| crystal | space group | case | theory | theoretical smallest direct gap [eV] | measured |
|---|---|---|---|---|---|
| β-strontium cyanamide | - | - | HSE06@PBE | 5.406 | - |
| ordered Ga0.5In0.5N | R-3m | - | HSE06 | 1.901 | Ga0.5In0.5N (alloy, wurtzite, P63mc): band gap = 1.75 eV (film, 295 K, optical absorption) |
| ZB gallium arsenide | - | +2.25% shear strain between [110] and [001] | GW (G0W0@PBE) | 0.749 | unstrained GaAs (sphalerite, F-43m): band gap = 1.42 eV (298 K) |
| Mg3ZnO4 | I4/mmm | - | PBE0@PBE | 6.051 | - |
| ScAl2N3 | P3m1 | on the lattice of GaAl2N3 | PBEsol0 | 5.025 | - |
| zinc-blende AlAs | F-43m | +1.6% uniaxial strain along [001], other dimensions held | GW (G0W0@PBE) | 2.784 | unstrained AlAs (zincblende, F-43m): smallest direct gap = 3.14 eV (300 K, transmission) |
| zinc-blende GaP | F-43m | - | HSE06@PBE | 2.793 | smallest direct gap = 2.78 eV (298 K, at zone centre) |
| SrC2 | I4/mmm | on the lattice of CaC2 | HSE06@PBE | 3.214 | - |
| InGaBN3 | Imm2 | - | LDA | 1.065 | - |
| cubic boron arsenide | - | +2.4% biaxial strain in the (001) plane, other dimensions held | GW (G0W0@PBE) | 3.789 | unstrained BAs (F-43m): smallest direct gap = 4.12 eV (298 K, ellipsometry) |
| cubic boron nitride | - | +2.4% uniaxial strain along [110], other dimensions held | GW (G0W0@PBE) | 10.57 | BN (hexagonal (h-BN), P63/mmc): smallest direct gap = 6.4 eV (film, 300 K, photocurrent spectroscopy) |
| zincblende zinc selenide | F-43m | -0.8% biaxial strain in the (001) plane | HSE06@PBE | 2.400 | unstrained ZnSe (zincblende, F-43m): band gap = 2.82 eV (0 K) |
| zinc-blende AlP | F-43m | - | HSE06 | 4.198 | smallest direct gap = 3.6 eV (cubic, 4.2 K, at Γ point) |
| zinc-blende CdTe | F-43m | - | HSE06 | 1.542 | band gap = 1.5 eV (sphalerite, at Γ) |
| brucite MgH2O2 | - | +1% biaxial strain in the (0001) plane | PBE+D3 | 4.505 | - |
| CaSnF6 | Fm-3m | - | GLLB-SC | 10.39 | - |